| crystal | space group | system | method | remark | result | expt. |
|---|---|---|---|---|---|---|
| tetragonal MgCu₂Ga | P4/mmm | - | vdW-DF-cx | - | volume per atom 14.3 A^3/atom | - |
| rhombohedral RaPdBr₆ | R3̄m | - | HLE17 | doubtful: the gap is so narrow that the bands may be inverted | reciprocal of the direction-averaged inverse hole effective mass 1.659 m₀ | - |
| tetragonal Rb₂GaH₅ | I4mm | on the lattice of Rb2AuH5 | PBEsol | doubtful | direction-averaged optical dielectric constant 3.015; directionally averaged long-wavelength refractive index 1.736 | - |
| YSc2InN | P4/mmm | +1.5% uniaxial strain along [110], other dimensions held | LDA | - | DOS within ~0.2 eV of EF 0.443 states/eV per atom; energy difference ΔE with respect to the unstrained lattice 2.991 meV per atom; axial stress under uniaxial loading (tensile positive) 3.546 GPa | - |
| rhombohedral As₄Se₃ | R3̄m | +1.5% uniaxial strain along [1-100], other dimensions held | rev-vdW-DF2 | - | energy difference ΔE with respect to the unstrained lattice 1.643 meV per atom; axial stress under uniaxial loading (tensile positive) 1.630 GPa | - |
| hexagonal SrCdSn | P6₃mc | - | WC | - | ΔHf -0.64 eV atom⁻¹ | - |
| orthorhombic TeO₂ | Fdd2 | +4.5% shear strain between [100] and [010] | HSE06 | - | calculated E_gap 4.39 eV | unstrained TeO2 (amorphous): optical gap = 3.79 eV (bulk glass) |
| cubic MgGa₂Se₄ | Fd3̄m | on the lattice of MgSc2Se4 | evGW0@r²SCAN | - | calculated E_gap 1.41 eV | unstrained MgGa2Se4 (defect chalcopyrite-like, tetragonal, I-4): band gap = 2.96 eV (powder, 300 K, UV-Vis-NIR diffuse reflectance) |